Simulation summary

| Formula | Space group | Case | Functional | Atomic volume [Å3/atom] | experiment |
|---|---|---|---|---|---|
| ordered Sn₀.₅Ge₀.₅S₀.₂₅Se₀.₇₅ | Pm | biaxially strained by -3% in the (001) plane | r2SCAN+rVV10 | 24 | - |
| Zr₃N₂O₃ | Cmc2₁ | biaxially strained by -2.25% in the (001) plane | PET-OMAD-S+D3(BJ) (machine-learned potential) | 14 | - |
| Pd₂CuSn intermetallic | P6̄m2 | - | PET-MAD-S 1.6 (machine-learned potential) | 18 | - |
| lanthanum iron hafnium sulfide La₂FeHfS₆ | Fm3̄m | - | DFT-LDA | 19 | - |
| SnZrMg₄Si₂N₈ | P1 | - | PET-OMat-S (machine-learned potential) | 13 | - |
| ordered Mg₀.₂₅Cd₀.₅Zn₀.₂₅Se | Amm2 | uniaxially strained by -3.6% along [100] | PET-OMAD-S+D3(BJ) (machine-learned potential) | 25 | - |
| fluorite-type In₂Au | - | - | DFT (PBE) | 25 | volume = 22.91 Å³/atom (diffraction) |
| vanadium aluminum phosphide V₆AlP | Pm3̄ | - | DFT (PBE) | 13 | - |
| NiWO4 | P2/c | spins ferromagnetic | DFT (PBE) | 11 | NiWO4 (P2/c): volume = 10.65 Å³/atom (diffraction) |
| zinc blende aluminium phosphide | - | - | DFT-LDA | 20 | - |
| ordered Ta₀.₅Nb₀.₅C | P6̄m2 | at a pressure of 10 GPa | DFT (PBE) | 13 | - |
| Zr4Ge3Sn | P3m1 | - | optB88-vdW | 23 | - |
| CoFe intermetallic | R3̄m | - | SevenNet-l3i5 (machine-learned potential) | 11 | CoFe (Pm-3m): volume = 11.66 Å³/atom (diffraction) |
| hafnium germanate | Cmmm | biaxially strained by -1.6% in the (010) plane | DFT (PBEsol) | 11 | unstrained HfGeO4 (I41/a): volume = 10.34 Å³/atom (diffraction) |
| MoW₂GeSi₅ | Cm | biaxially strained by +3% in the (100) plane | MACE-MPA-0 (machine-learned potential) | 14 | - |
| In₂GeSiO₇ | Cm | biaxially strained by +0.75% in the (100) plane | r2SCAN meta-GGA | 13 | - |